Computed values

1. tetragonal RhNiCu3Al5 [#99], +2% biaxial strain in the (100) plane: AM05 computed E_gap 0.00 eV
2. Co5Ni3Pt2 [Amm2]: PBEsol V/N 11.5 Å³/atom
3. Mg2Pt10As3P [C2]: PBEsol density of states within about 0.4 eV of the Fermi energy 0.437 states/eV per atom
4. tetragonal BaSn [#123]: PBEsol V/N 34.5 Å³/atom; vs experiment: BaSn (Cmcm): volume 38.53 Å³/atom (diffraction)
5. C4H6N2Te3 [P21/c]: HSE06+D3 computed E_gap 2.24 eV
6. Ti5Ru3 [Im-3m]: HSE06 density of states within about 0.2 eV of the Fermi energy 0.378 states/eV per atom, spin polarization near EF 35.26 %, isotropic shear modulus μ (Hill approximation) 102.4 GPa, E_Hill 263.1 GPa, elastic constant C11 380.7 GPa, elastic constant C12 114.7 GPa
7. orthorhombic Ti5C6 [#65]: MACE-MPA-0 (machine-learned potential) (remark: without LO-TO splitting) highest phonon wavenumber at q = 0 (without LO–TO splitting) 1015 cm⁻¹
8. tetragonal Ba2IrScO6 [#139]: PBEsol total magnetic moment per atom 0.00 Bohr magnetons per atom
9. δ-titanium hydride: r²SCAN lowest ω_opt(Γ) (< 0 if imaginary) 1113 cm⁻¹
10. cubic Sc2Ti2O7 [#227], at 8 GPa: PET-MAD-S 1.6 (machine-learned potential) V/N 10.3 Å³/atom
11. monoclinic Hf2Ti2Ge3 [#12]: SOGGA enthalpy of formation -0.57 eV atom⁻¹
12. orthorhombic Ta2S5 [#65]: LDA (remark: doubtful: it includes the strain energy of another functional's geometry) enthalpy of formation -0.75 eV atom⁻¹